First-principles data

We ran r2SCAN+rVV10 on a (110)-oriented surface of NbP in No. 109 (film 8.2 angstroms in thickness) and found that its electron affinity χ is 4.0 eV.
We ran HSE06@PBE on a (010)-cut slab of ZrO2 (ca. 10 Å thick, outermost oxygen exchanged for sulfur) and found that its valence band maximum below the vacuum level is 7.6 eV.
We ran revPBE on a (001)-cut slab of AlN (ca. 8 Å thick, outermost aluminum exchanged for gallium) and found that its electron affinity χ is 3.2 eV.
We ran PBE on oxygen-site chlorine (ClO) (next to 2 Ta) in Ba2ScTaO6 in No. 38 (1 of 18 replaced) and found that its ΔE_sub is 3.3 eV.
When a (110)-oriented surface of B2 KCl (film 7.9 angstroms in thickness) is calculated with PBE0@PBE, the valence band maximum below the vacuum level is 6.9 eV. Measurements on KCl (Fm-3m) find an ionisation energy of 8.72 eV (photoelectric threshold).
We ran PBEsol on Sn2Ge3Se2S3 in Cm and found that its density is 5.219 g/cm^3, its average nearest-neighbour interatomic distance is 2.528 angstrom, its lattice parameter along the a axis is 19.87 angstrom, its lattice parameter b is 3.905 angstrom, its cell parameter along the c axis is 5.825 angstrom and its ∠(a, c) of the conventional cell is 92.64 deg.
When A15 Nb3Bi is calculated with PBEsol, the volume per atom is 19 Å^3/atom.
We ran PBEsol on cubic antiperovskite Ca3NBi and found that its density is 4.997 g/cm^3, its average nearest-neighbour interatomic distance is 2.626 angstrom, its lattice parameter along the a axis is 4.850 angstrom and its mean nearest-neighbour (NN) distance of calcium for a coordination number of 2 is 2.425 angstrom. Measurements on it find a = 4.888 Å (powder X-ray diffraction).